formula  space group  system  method  remark  result  lab value
As1 Ga1 In1 P1  R3m  biaxial ε_∥ = -1.5%, (0001) plane  MACE-MPA-0 (machine-learned potential)  -  ΔE vs. the undeformed cell 4.960 meV per atom; mean biaxial stress (tension positive) -2.149 GPa  -
I3 P1  P63  -  LDA  without LO-TO splitting  maximum zone-center phonon frequency (no LO-TO splitting) 279 cm-1  -
orthorhombic SiSe2  -  -  LDA  doubtful: it relaxed to a cell whose proportions differ from the given one's by over 8%  calculated lowest direct bandgap 1.439 eV  -
Ge1 In2 O7 Si1  Cm  +3.6% equibiaxial strain in (001), other strain components zero  PBEsol  -  effective mass of electrons 0.26 mₑ  -
Si2 W1 Zr1  Pmmm  -  PBEsol  -  volume 16 Å³/atom  -
tetragonal LiYO2  -  -  HSE06@PBE  -  calculated bandgap energy 6.0 eV  -
As2 Mg1 Si1  R-3m  -  WC  -  near-Fermi-level density of states (DOS, window half-width ≈ 0.2 eV) 0.402 states/eV per atom; average Fermi velocity 6.558 10⁵ m/s  -
S1 Sb4 Se5  -  2D sheet, ε_yy = +1.6%, other strain components zero, y in-plane and ⊥ shortest lattice vector  r²SCAN  -  E_vac − E_VBM 5.9 eV  -
Ge3 Pd3 Ta1 Ti2  Amm2  -  r²SCAN  -  longest Pd bond length in the first coordination shell 3.055 Å  -
TiSiC2  P3m1  -  PBEsol  doubtful: the k-points may have missed a band edge, or a crossing of bands  effective mass of electrons 0.85 mₑ  -
Li2 Nb1 O6 Ta1  R-3  under 6 GPa  PBEsol  doubtful  hole effective mass m_h* harmonically averaged over directions 1.601 mₑ  -
Ti1 W1  P21/m  -  LDA  -  near-Fermi-level density of states (DOS, window half-width ≈ 0.2 eV) 1.183 states/eV per atom; average Fermi velocity 3.419 10⁵ m/s  -
La1 Mg1 O4 Sc1  I4mm  -  r²SCAN  doubtful  hole effective mass m_h* harmonically averaged over directions 1.881 mₑ  -
C4 Ta3 Ti1  Pmmm  in the ZrTa3C4 lattice  PBE  -  average nearest-neighbor distance ⟨d_NN⟩ 2.252 Å; mean bond length between the Ti site and its 6 nearest neighbours 2.259 Å  -
Ga2 In1 O6 Sc1  P-3m1  -  HSEsol  -  calculated bandgap energy 3.7 eV  -
Al3 Cu1 Ni1 Ru1  P3m1  -  PBEsol  -  formation energy from the elements -0.5 eV/atom  -
Ni3Sn4  C2/m  +1.5% biaxial strain in the (001) plane  SevenNet-0 (machine-learned potential)  -  volume 19 Å³/atom  unstrained Ni3Sn4 (C2/m): volume 17.86 Å³/atom (diffraction)
Ir2GeSi  P21  -  PBE  -  volume 14 Å³/atom  -
RbKAu6S4  Cm  -0.75% uniaxial strain along [001]  PBE  -  hole effective mass m_h* harmonically averaged over directions 1.505 mₑ; ΔE vs. the undeformed cell 0.037 meV per atom; tension-positive uniaxial stress -0.051 GPa  -
Pb4 Pt1  P4/nbm  biaxial ε_∥ = -2.25%, (100) plane  PBEsol  -  near-Fermi-level density of states (DOS, window half-width ≈ 0.2 eV) 0.473 states/eV per atom; ΔE vs. the undeformed cell 6.699 meV per atom; mean biaxial stress (tension positive) -1.947 GPa  -
C1 N2 Nb4 Si1  C2/m  +4.5% equibiaxial strain in (001), other strain components zero  PBE  -  near-Fermi-level density of states (DOS, window half-width ≈ 0.2 eV) 0.434 states/eV per atom; ΔE vs. the undeformed cell 82.91 meV per atom; mean biaxial stress (tension positive) 19.36 GPa  -
Ag1 Ca2 Pb1  Amm2  -  PET-MAD-S 1.6 (machine-learned potential)  -  K_0 34 GPa  -
Hf3 N5 V2  R-3m  +3% strain applied along the [0001] axis  PBE  -  ΔE vs. the undeformed cell 6.565 meV per atom; tension-positive uniaxial stress 7.796 GPa; DOS spin polarization near E_F 12.98 %  -
Ca1 O4 W1  I41/amd  -  r²SCAN  -  second-order elastic constant C33 154.3 GPa; second-order elastic constant C44 24.33 GPa; VRH Poisson's ratio 0.337; isotropic aggregate V_P 4.759 km s⁻¹; polycrystalline transverse sound velocity 2.357 km s⁻¹; Θ_D (elastic) 319.2 K  Ca1 O4 W1 (tetragonal, I41/a): Poisson's ratio 0.293 (295 K, Hill average of measured adiabatic single-crystal elastic constants), longitudinal speed of sound 4.553 km/s (295 K, Hill average of single-crystal elastic constants), transverse speed of sound 2.472 km/s (293 K, Hill average of single-crystal elastic constants), Debye temperature 349.1 K (293 K, from elastic constants, Hill average of measured adiabatic single-crystal elastic constants)
α-PbO  P4/nmm  biaxial ε_∥ = -1.5%, (001) plane  PET-OMat-S+D3(BJ) (machine-learned potential)  without LO-TO splitting  maximum zone-center phonon frequency (no LO-TO splitting) 422 cm-1  -
Nb1 P2 Ta1  Pc  biaxial ε_∥ = -1.5%, (001) plane  PBEsol  -  ΔE vs. the undeformed cell 9.326 meV per atom; mean biaxial stress (tension positive) -6.429 GPa  -
berlinite (AlPO4)  -  -  PBEsol  -  effective mass of electrons 0.51 mₑ  -
O2 Ru1  P42/mnm  -  AM05  doubtful: it includes the strain energy of another functional's geometry  formation energy from the elements -1.0 eV/atom  formation enthalpy -305.1 kJ/mol (298 K, Kubaschewski thermochemical tables)
Ti2HfMoC4  C2/m  -1.2% uniaxial strain along [010]  r²SCAN  -  volume 11 Å³/atom  -
Co1 Sc9 W4  P63/mmc  -  PBE  -  lattice parameter along the a axis 8.850 Å; c-axis length 8.439 Å  -
CdZn5S3Te3  P3m1  -  PET-OMAD-S (machine-learned potential)  -  frequency of the lowest Γ-point optical mode (negative values denote imaginary frequencies) 23.57 cm-1  -
Mg2 Pb1 Se3  P-3m1  -  PET-MAD-S 1.6 (machine-learned potential)  -  frequency of the lowest Γ-point optical mode (negative values denote imaginary frequencies) 57.31 cm-1  -